Calculated properties

| formula | space group | case | theory | remark | result | lab value |
|---|---|---|---|---|---|---|
| SnSeTe | P-3m1 | -3% biaxial strain in the (0001) plane | rVV10 | doubtful | elastic strain energy 2.252 meV per atom | - |
| Al2CuTi2 | I4mm, No. 107 | - | AM05 | - | near-Fermi-level density of states (DOS, window half-width ≈ 0.4 eV) 0.724 states/eV per atom | - |
| Cr3Si | Fm-3m, No. 225 | - | r²SCAN-L | doubtful | V/N 11.7 Å³ per atom | Cr3Si (Pm-3n): volume 11.81 Å³/atom (diffraction) |
| BeBaGeO4 | Cm, No. 8 | - | RPA@r²SCAN | - | formation energy per atom -2.69 eV per atom | - |
| Al2GaTi3 | Cmmm, No. 65 | - | r2SCAN | - | near-Fermi-level density of states (DOS, window half-width ≈ 0.2 eV) 0.728 states/eV per atom; direction-averaged Drude plasma frequency 4.839 eV; ⟨ρλ⟩ (orientational average) 9.745 10⁻¹⁶ Ω m² | - |
| AlBN2 | R3m | at 1.5 GPa | r2SCAN | - | a 2.842 Å; length of lattice vector c 27.86 Å; density ρ 3.365 g/cm3; average distance from each atom to its closest neighbor 1.651 Å; smallest first-neighbour distance of nitrogen 1.518 Å; maximum first-shell N–neighbour separation r_max 1.872 Å | - |
| InBiS3 | C2/m | - | rVV10 | without LO-TO splitting | highest optical phonon frequency at Γ 285 cm^-1 | - |
| Bi2Mn2Ca | I4/mmm, No. 139 | at 0.5 GPa | PBEsol | - | minimum optical phonon frequency ω_min at the Γ point (imaginary modes negative) 39.91 cm^-1 | - |
| VHf3N | Pm-3m, No. 221 | - | WC | doubtful: it includes the strain energy of another functional's geometry | formation energy per atom -0.67 eV per atom | - |
| Mg2CaP2 | P-3m1, No. 164 | -3.6% uniaxial strain along [0001] | r2SCAN | - | a 4.257 Å; length of lattice vector c 6.701 Å; density ρ 2.378 g/cm3; average distance from each atom to its closest neighbor 2.651 Å; smallest first-neighbour distance of calcium 2.979 Å; maximum first-shell Ca–neighbour separation r_max 2.979 Å | - |
| antifluorite Mg2Si | - | -2.4% uniaxial strain along [001] | PBEsol+D3(BJ) | - | elastic strain energy 4.362 meV per atom; uniaxial stress (+ tensile, − compressive) -2.848 GPa | - |
| Ni3RuLu2 | R-3m, No. 166 | -3.6% biaxial strain in the (10-10) plane | PBEsol | - | near-Fermi-level density of states (DOS, window half-width ≈ 0.2 eV) 0.895 states/eV per atom; elastic strain energy 31.79 meV per atom; average in-plane normal stress (+ tensile, − compressive) -10.27 GPa | - |
| WPd2Ag | P4/mmm | +0.75% biaxial strain in the (001) plane | MACE-MPA-0 (machine-learned potential) | - | elastic strain energy 1.407 meV per atom; average in-plane normal stress (+ tensile, − compressive) 1.857 GPa | - |
| ScGeS | P4/nmm, No. 129 | on the lattice of YGeS | HSE06 | - | computed E_gap 0.00 eV | - |
| ZnSn2 | C2/m | - | optB86b-vdW | - | computed E_gap 0.00 eV | - |
| CoLuF6 | R-3, No. 148 | - | PBEsol | - | elastic stiffness constant C13 8.01 GPa; elastic stiffness constant C33 57.94 GPa; elastic stiffness constant C44 27.23 GPa; highest spin moment of any atom 3.102 μB; polycrystalline Poisson's ratio ν (Hill average) -0.112; isotropic aggregate V_P 2.870 km/s | - |
| LiAgS | Cmme | - | r2SCAN | - | average lattice thermal conductivity at 300 K 2.614 W/(m K); average lattice thermal conductivity of the isotopically pure crystal at 300 K 2.660 W/(m K) | - |
| Zn3Ni2Zr | P6/mmm, No. 191 | - | r2SCAN | - | ρλ along the c-axis 8.073 10⁻¹⁶ Ω m² | - |
| PbZr2Ba3O9 | P-3m1, No. 164 | -2.25% biaxial strain in the (0001) plane | PBEsol | - | average ε_∞ 5.057; long-wavelength index of refraction (isotropic average) 2.249; refractive index difference n_e − n_o 0.028 | - |
| MoTaNb2 | C2/m, No. 12 | - | LDA (VWN) | - | near-Fermi-level density of states (DOS, window half-width ≈ 0.2 eV) 1.123 states/eV per atom; avg. Fermi velocity v_F 5.364 10⁵ m/s | - |
| LiRbTe | P-6m2, No. 187 | - | LMBJ | - | electron band mass 0.36 m0 | - |
| Cd4PbSeTe4 | I4/mmm, No. 139 | - | HISS | - | V/N 28.0 Å³ per atom | - |
| Pd2MgSr | R-3m, No. 166 | - | r²SCAN+SOC | - | formation energy per atom -0.59 eV per atom | - |
| Sn4GaZnRh6 | P6/mmm, No. 191 | on the lattice of Co6ZnGaSn4 | PBEsol | - | near-Fermi-level density of states (DOS, window half-width ≈ 0.4 eV) 0.571 states/eV per atom | - |